DFT results

## tetragonal MgBaSi (P4/nmm)
DFT-r2SCAN results
volume: 28 Å³/atom
expt.: volume = 27.88 Å³/atom (diffraction)

## hexagonal Zn6Sm2Ge3 (P-62m)
DFT-r2SCAN results
volume: 18 Å³/atom
expt.: volume = 18.48 Å³/atom (diffraction)

## tetragonal AgLaSb2 (P4/nmm)
DFT-r2SCAN results
volume: 27 Å³/atom

## tetragonal PaThFe2N4 (P4/mmm)
DFT-r2SCAN results
volume: 12 Å³/atom

## tetragonal Pt4Co5H (I-4m2)
DFT-r2SCAN results
volume: 12 Å³/atom

## Cs2SrThO4 (P2/m)
DFT-r2SCAN results
volume: 21 Å³/atom

## orthorhombic AlBe2CuSe4 (Pmn21)
DFT-HSE06 results
volume: 19 Å³/atom

## orthorhombic Ga6Te7I4 (Imm2)
DFT-r2SCAN results
volume: 46 Å³/atom

## orthorhombic RuTiK4O6 (Amm2)
DFT-r2SCAN results
volume: 16 Å³/atom

## orthorhombic AlNi2Si (Pmc21)
DFT-r2SCAN results
volume: 12 Å³/atom

## tetragonal CdHg2CaF6 (P4/nmm)
DFT-PBEsol results
volume: 15 Å³/atom

## CsGaO2 (I-42d)
DFT-PBEsol results
volume: 17 Å³/atom

## NdCu2O4 (C2/c)
DFT-PBE results
volume: 12 Å³/atom

## monoclinic OsGd2O7 (Cc)
DFT-r2SCAN results
volume: 16 Å³/atom

## cubic Bi2Na7 (Pn-3m)
DFT-PBE results
volume: 30 Å³/atom

## Co3NiB4 (Pmm2)
DFT-r2SCAN results
volume: 8 Å³/atom